As measured, unstrained SiO2 (P42/mnm) has an optical gap of 8.75 eV (single crystal, 290 K, optical absorption threshold).
Q: What does HSE06 give for SiO2 (space group I-42d) (+2% uniaxial strain along [110])?
A: The calculated direct band gap is 7.496 eV.